Simulation summary

Within GGA-PBEsol, Mg₂LaAs₂ (No. 164) ((0001)-plane biaxial strain: +4.5%) is found to have a density of states within about 0.2 eV of the Fermi energy of 0.457 states/eV per atom and an avg. in-plane stress (+ = tension) of 4.177 GPa.
Within OFR2, RhSbTe (No. 31) is found to have a density of states within about 0.2 eV of the Fermi energy of 0.160 states/eV per atom.
Within vdW-DF3-opt2, Cu₅Au₂Al (No. 139) (lattice fixed to that of Cu₅Zn₂Al) is found to have a density of states within about 0.2 eV of the Fermi energy of 0.271 states/eV per atom.
Within LDA, Zr2SnP (P63/mmc) is found to have a density of states within about 0.2 eV of the Fermi energy of 0.712 states/eV per atom.
Within LDA, Ta₆FeP₂ (No. 189) (shear strain of +2.25% between the [1-100] and [11-20] directions) is found to have a density of states within about 0.2 eV of the Fermi energy of 0.709 states/eV per atom.
TaIr₅ (No. 12) was studied in HSE, where its density of states within about 0.2 eV of the Fermi energy equals 0.573 states/eV per atom.
Ni₇Mg (No. 225) was studied in GGA-PBEsol, where its density of states within about 0.2 eV of the Fermi energy equals 1.263 states/eV per atom, its spin polarization near E_F equals -63.29 %, its G_VRH equals 87.21 GPa, its isotropic Young's modulus in the Voigt–Reuss–Hill (VRH) scheme equals 226.8 GPa, its second-order elastic constant C11 equals 253.1 GPa and its second-order elastic constant C12 equals 157.8 GPa.
Within HSE, Y2NBi (P4/nmm) (+2.25% shear strain between [100] and [001]) is found to have a density of states within about 0.2 eV of the Fermi energy of 0.037 states/eV per atom.
A sheet of Au3Ga3Se4Te2 was studied in LDA, where its density of states within about 0.2 eV of the Fermi energy equals 0.260 states/eV per atom.
Within LDA (VWN), Mn₂AlB₂ MAB phase is found to have a density of states within about 0.2 eV of the Fermi energy of 0.615 states/eV per atom, a spin polarization near E_F of 13.22 % and a maximum site-projected spin moment of 0.286 μB. Experimentally, it has an ordered moment of 0.71 μB (for Mn, 1.6 K, neutron powder diffraction).
Within LDA, Ni₃Si (No. 225) is found to have a density of states within about 0.2 eV of the Fermi energy of 0.625 states/eV per atom and a ⟨v_F⟩ of 4.755 10⁵ m/s.
Zn₃PrBi₂ (No. 164) (lattice fixed to that of Li₃PrBi₂) was studied in TASK, where its density of states within about 0.2 eV of the Fermi energy equals 0.910 states/eV per atom, its spin polarization near E_F equals 62.19 % and its maximum site-projected spin moment equals 2.156 μB.
Within vdW-DF3-opt2, Ag₃Pd₃InSb (No. 44) ((010)-plane biaxial strain: +2.4%) is found to have a density of states within about 0.2 eV of the Fermi energy of 0.385 states/eV per atom.
Within GGA-PBEsol, Al₃Mo₂Cu (No. 123) (+2% biaxial strain parallel to (001), zero out-of-plane strain) is found to have a density of states within about 0.2 eV of the Fermi energy of 0.564 states/eV per atom, an E_strained − E_unstrained of 11.00 meV atom⁻¹ and an avg. in-plane stress (+ = tension) of 5.801 GPa.
V₂TiZr₂N₅ (No. 160) was studied in SG4, where its density of states within about 0.2 eV of the Fermi energy equals 0.502 states/eV per atom.
Within r²SCAN, Co₃PdNi₄ (No. 12) (at 10 GPa) is found to have a density of states within about 0.2 eV of the Fermi energy of 0.844 states/eV per atom, a spin polarization near E_F of -70.20 % and a maximum site-projected spin moment of 1.922 μB.